Calculated properties

At the PBE level, the neutral V_Sr defect (4-fold site) in Sr5Si3 (space group Fmmm, #69) (silicon-rich, 32 atoms/cell) shows a defect formation energy of 0.68 eV. At the PBE level, the neutral v_Ta defect in VTaO4 (space group Cmmm, #65) (24-atom cell, chemical potentials of the pure elements) shows a defect formation energy of 4.36 eV. At the LDA level, the (100) face of TiNiSi2 (space group Pmmn, #59) (5.8 Å thin film) shows a N(E) within ~0.2 eV of EF of 0.558 states/eV per atom. At the LDA level, the (010) face of NbWO4 (space group Cmmm, #65) (14.1 Å thin film) shows a N(E) within ~0.2 eV of EF of 0.491 states/eV per atom. At the r²SCAN+D4 level, a neutral Se-on-Bi antisite (site 6 of 6) in Bi3TeSe2 (space group P3m1) (36-atom cell, from the pure elements) (remark: doubtful: it includes the strain energy of another functional's geometry) shows a defect formation energy of 2.00 eV. Experiment gives MgSiN2 (R-3m) a = 2.838, c = 14.558 Å (powder). Experiment gives MgSiN2 (Pna21) a density of 3.12 g/cm³ (X-ray density, X-ray powder diffraction). At the r²SCAN level, MgSiN2 (space group R-3m) shows an a-axis length of 2.827 Å, a unit cell dimension c of 14.52 Å, a volumetric mass density of 3.987 g/cm³, an average nearest-neighbor distance of 1.981 Å and a shortest interatomic distance of 1.925 Å. When MgSiO3 (enstatite, Pbca) is measured, the formation enthalpy is -1548.9 kJ/mol (298 K). At the SCAN level, MgSiO3 (space group C2/m, #12) (remark: doubtful: it includes the strain energy of another functional's geometry) shows a heat of formation of -2.91 eV/atom. At the PBE level, the (0001) surface of Pt2Ga3 (space group P-3m1) (21.0 Å film) shows a N(E) within ~0.2 eV of EF of 0.225 states/eV per atom.